When NaUS4 (R-3m) is calculated with PBEsol, the elastic stiffness c33 is 28.38 GPa, the elastic stiffness c44 is 12.87 GPa, the Poisson's ratio νH in the Hill approximation is 0.310, the isotropic aggregate VP is 3.621 km s⁻¹, the transverse sound velocity vt of the polycrystalline aggregate is 1.901 km s⁻¹ and the Debye temperature from elastic wave velocities is 226.0 K.
We ran r2SCAN on ZrNb2N (P4/nmm, No. 129) and found that its elastic stiffness c33 is 332.8 GPa, its elastic stiffness c44 is 53.21 GPa, its Poisson's ratio νH in the Hill approximation is 0.346, its isotropic aggregate VP is 6.070 km s⁻¹, its transverse sound velocity vt of the polycrystalline aggregate is 2.946 km s⁻¹ and its Debye temperature from elastic wave velocities is 396.3 K.
When Ir4Mg3Si (I4/mmm) (on the lattice of Ir4Zn3Si) is calculated with PBEsol, the elastic stiffness c33 is 367.1 GPa, the elastic stiffness c44 is 132.1 GPa, the Poisson's ratio νH in the Hill approximation is 0.280, the isotropic aggregate VP is 5.482 km s⁻¹, the transverse sound velocity vt of the polycrystalline aggregate is 3.030 km s⁻¹ and the Debye temperature from elastic wave velocities is 425.7 K.
We ran PBEsol on YZnAsO (P4/nmm) and found that its elastic stiffness c33 is 116.6 GPa, its elastic stiffness c44 is 25.17 GPa, its Poisson's ratio νH in the Hill approximation is 0.289, its isotropic aggregate VP is 4.742 km s⁻¹, its transverse sound velocity vt of the polycrystalline aggregate is 2.583 km s⁻¹ and its Debye temperature from elastic wave velocities is 335.3 K.
We ran HISS on CaMgZnSi2 (I-4m2) (on the lattice of CaAgZnSi2) and found that its elastic stiffness c33 is 180.6 GPa, its elastic stiffness c44 is 52.14 GPa, its Poisson's ratio νH in the Hill approximation is 0.246, its isotropic aggregate VP is 6.691 km s⁻¹, its transverse sound velocity vt of the polycrystalline aggregate is 3.885 km s⁻¹ and its Debye temperature from elastic wave velocities is 484.9 K.
We ran rVV10 on YAgSe2 (R-3m) and found that its elastic stiffness c33 is 71.29 GPa, its elastic stiffness c44 is 7.43 GPa, its Poisson's ratio νH in the Hill approximation is 0.378, its isotropic aggregate VP is 3.691 km s⁻¹, its transverse sound velocity vt of the polycrystalline aggregate is 1.636 km s⁻¹ and its Debye temperature from elastic wave velocities is 188.6 K.
We ran PBEsol on Al5C3N (P63mc, No. 186) and found that its elastic stiffness c33 is 373.6 GPa, its elastic stiffness c44 is 99.90 GPa, its Poisson's ratio νH in the Hill approximation is 0.228, its isotropic aggregate VP is 10.31 km s⁻¹, its transverse sound velocity vt of the polycrystalline aggregate is 6.122 km s⁻¹ and its Debye temperature from elastic wave velocities is 898.8 K.
When carbon dioxide (CO2) (P42/mnm, No. 136) is calculated with optB86b-vdW, the elastic stiffness c33 is 14.60 GPa, the elastic stiffness c44 is 8.56 GPa and the Poisson's ratio νH in the Hill approximation is 0.314. As measured, CO2 (Pa-3) has a Poisson's ratio of 0.26 (80 K).
When AgSnBi (I4mm, No. 107) is calculated with rVV10, the elastic stiffness c33 is 52.49 GPa, the elastic stiffness c44 is 2.24 GPa and the Poisson's ratio νH in the Hill approximation is 0.451.
When La2Pd2In (P4/mbm, No. 127) is calculated with r2SCAN, the elastic stiffness c33 is 107.1 GPa, the elastic stiffness c44 is 35.13 GPa, the Poisson's ratio νH in the Hill approximation is 0.333, the isotropic aggregate VP is 3.734 km s⁻¹, the transverse sound velocity vt of the polycrystalline aggregate is 1.868 km s⁻¹ and the Debye temperature from elastic wave velocities is 213.7 K.
When MoRu5Si4 (P4/mmm, No. 123) is calculated with HSE06, the elastic stiffness c33 is 523.0 GPa, the elastic stiffness c44 is 56.71 GPa, the Poisson's ratio νH in the Hill approximation is 0.343, the isotropic aggregate VP is 6.828 km s⁻¹, the transverse sound velocity vt of the polycrystalline aggregate is 3.334 km s⁻¹ and the Debye temperature from elastic wave velocities is 479.3 K.
We ran PBEsol on Ni2CoAl3 (P4/mmm, No. 123) and found that its elastic stiffness c33 is 227.6 GPa, its elastic stiffness c44 is 136.2 GPa, its Poisson's ratio νH in the Hill approximation is 0.288, its isotropic aggregate VP is 6.951 km s⁻¹, its transverse sound velocity vt of the polycrystalline aggregate is 3.793 km s⁻¹ and its Debye temperature from elastic wave velocities is 556.7 K.
We ran PBEsol on BaLa4Y4 (I4/mmm, No. 139) (fixed BaEu4Y4 cell) and found that its elastic stiffness c33 is 46.29 GPa, its elastic stiffness c44 is 28.32 GPa, its Poisson's ratio νH in the Hill approximation is 0.227, its isotropic aggregate VP is 3.098 km s⁻¹, its transverse sound velocity vt of the polycrystalline aggregate is 1.842 km s⁻¹ and its Debye temperature from elastic wave velocities is 186.2 K.
When ilmenite-type ZnSnO3 (R-3) is calculated with PBEsol, the elastic stiffness c33 is 213.1 GPa, the elastic stiffness c44 is 29.09 GPa, the Poisson's ratio νH in the Hill approximation is 0.371, the isotropic aggregate VP is 5.771 km s⁻¹, the transverse sound velocity vt of the polycrystalline aggregate is 2.616 km s⁻¹ and the Debye temperature from elastic wave velocities is 389.6 K.
When Ti2RuNiBi2 (I-42d, No. 122) is calculated with LC-ωPBE, the elastic stiffness c33 is 274.2 GPa, the elastic stiffness c44 is 66.08 GPa, the Poisson's ratio νH in the Hill approximation is 0.316, the isotropic aggregate VP is 5.063 km s⁻¹, the transverse sound velocity vt of the polycrystalline aggregate is 2.625 km s⁻¹ and the Debye temperature from elastic wave velocities is 332.0 K.
We ran PBEsol on NaAlSe2 (I4/mcm, No. 140) and found that its elastic stiffness c33 is 112.1 GPa, its elastic stiffness c44 is 14.94 GPa and its Poisson's ratio νH in the Hill approximation is 0.298.
When SrLiBi (P-6m2, No. 187) is calculated with PBEsol, the elastic stiffness c33 is 63.91 GPa, the elastic stiffness c44 is 14.13 GPa, the Poisson's ratio νH in the Hill approximation is 0.217, the isotropic aggregate VP is 3.211 km s⁻¹, the transverse sound velocity vt of the polycrystalline aggregate is 1.930 km s⁻¹ and the Debye temperature from elastic wave velocities is 205.8 K.
We ran PBEsol on dolomite-type MgCdC2O6 (R-3, No. 148) and found that its elastic stiffness c33 is 123.9 GPa, its elastic stiffness c44 is 42.24 GPa, its Poisson's ratio νH in the Hill approximation is 0.304, its isotropic aggregate VP is 6.518 km s⁻¹, its transverse sound velocity vt of the polycrystalline aggregate is 3.458 km s⁻¹ and its Debye temperature from elastic wave velocities is 528.8 K.
We ran r2SCAN on SrCuZnGe2 (I-4m2, No. 119) and found that its elastic stiffness c33 is 136.2 GPa, its elastic stiffness c44 is 52.93 GPa, its Poisson's ratio νH in the Hill approximation is 0.226, its isotropic aggregate VP is 4.685 km s⁻¹, its transverse sound velocity vt of the polycrystalline aggregate is 2.788 km s⁻¹ and its Debye temperature from elastic wave velocities is 343.4 K.
When RbSrSb (P63/mmc, No. 194) (fixed KSrSb cell) is calculated with LDA, the elastic stiffness c33 is 57.21 GPa, the elastic stiffness c44 is 25.92 GPa, the Poisson's ratio νH in the Hill approximation is 0.228, the isotropic aggregate VP is 3.700 km s⁻¹, the transverse sound velocity vt of the polycrystalline aggregate is 2.195 km s⁻¹ and the Debye temperature from elastic wave velocities is 226.7 K.
We ran r2SCAN on Ba4SbTe2Cl (I4/mmm, No. 139) and found that its elastic stiffness c33 is 55.04 GPa, its elastic stiffness c44 is 11.14 GPa, its Poisson's ratio νH in the Hill approximation is 0.251, its isotropic aggregate VP is 3.261 km s⁻¹, its transverse sound velocity vt of the polycrystalline aggregate is 1.881 km s⁻¹ and its Debye temperature from elastic wave velocities is 178.2 K.
When AgGaGeSe4 (I-4, No. 82) is calculated with r2SCAN, the elastic stiffness c33 is 53.46 GPa, the elastic stiffness c44 is 27.40 GPa, the Poisson's ratio νH in the Hill approximation is 0.277, the isotropic aggregate VP is 3.400 km s⁻¹, the transverse sound velocity vt of the polycrystalline aggregate is 1.890 km s⁻¹ and the Debye temperature from elastic wave velocities is 213.0 K.
We ran PBEsol on Ni2Al3 (P-3m1, No. 164) (fixed Rh2Al3 cell) and found that its elastic stiffness c33 is 181.4 GPa, its elastic stiffness c44 is 70.25 GPa, its Poisson's ratio νH in the Hill approximation is 0.173, its isotropic aggregate VP is 6.303 km s⁻¹, its transverse sound velocity vt of the polycrystalline aggregate is 3.965 km s⁻¹ and its Debye temperature from elastic wave velocities is 524.8 K.
When Pd15AgSn4 (P4/mmm, No. 123) is calculated with PBEsol, the elastic stiffness c33 is 220.8 GPa, the elastic stiffness c44 is 74.94 GPa, the Poisson's ratio νH in the Hill approximation is 0.367, the isotropic aggregate VP is 4.617 km s⁻¹, the transverse sound velocity vt of the polycrystalline aggregate is 2.119 km s⁻¹ and the Debye temperature from elastic wave velocities is 284.7 K.